Calculated properties

In experiments on BiSCl (Pnma), the band gap is 1.89 eV (experimental value quoted from Springer Materials).
Task: estimate the HSE06+D3 result for demicheleite-(Cl) (BiSCl).
Answer: computed Eg^dir 2.59 eV

Measurements on Nb4Ba5O15 (P-3m1) find a band gap of 3.85 eV (layered perovskite).
Q: What does G0W0@r2SCAN, plus r2SCAN's shift by spin-orbit coupling give for hexagonal perovskite Nb4Ba5O15 (single point on the r2SCAN geometry)?
A: The computed bandgap is 4.49 eV.

Q: What does r2SCAN+D3 give for spinel MnCr2S4 in Fd-3m (remark: D3 may have made this false)?
A: The computed Eg^dir is 1.47 eV.

Experiment gives In2HgS4 (Fd-3m) a volume of 22.57 Å³/atom (diffraction).
Task: estimate the r2SCANh result for In2HgS4 in Fd-3m.
Answer: volume 23.2 Å³/atom

Task: estimate the AM05 result for LaPdBi in F-43m.
Answer: bulk elastic modulus 78 GPa

In experiments on K2Te (Fm-3m), the volume is 45.15 Å³/atom (diffraction).
Task: estimate the r2SCAN0 result for antifluorite K2Te.
Answer: volume 45.3 Å³/atom

In the lab, SiSe2 (Ibam) shows a volume of 28.25 Å³/atom (diffraction).
Q: What does LAK give for orthorhombic SiSe2 in Ibam?
A: The volume is 30.0 Å³/atom.

Task: estimate the HSE06, corrected for spin-orbit coupling result for AlRe2 in I4/mmm.
Answer: enthalpy of formation -0.30 eV per atom

When Al5Y3O12 (Ia-3d) is measured, the Debye temperature is 754 K (cubic, single crystal).
Q: What does r2SCANh give for YAG (Al5Y3O12) in Ia-3d?
A: The characteristic Debye temperature Θ is 753 K.

Experimentally, NbO2 (I41/a) has a band gap of 0.88 eV.
Task: estimate the rev-vdW-DF2 result for α-NbO2 in I4_1/a.
Answer: computed bandgap 0.43 eV

As measured, MnF2 (P42/mnm) has a volume of 13.11 Å³/atom (diffraction).
Task: estimate the DFT-PBEsol result for rutile MnF2 in P42/mnm.
Answer: volume 12.9 Å³/atom

Experimentally, EuS (Fm-3m) has a = 5.968 Å (rocksalt, 298.15 K).
Q: What does revPBE give for rock-salt EuS?
A: The a-axis lattice constant is 5.922 angstrom.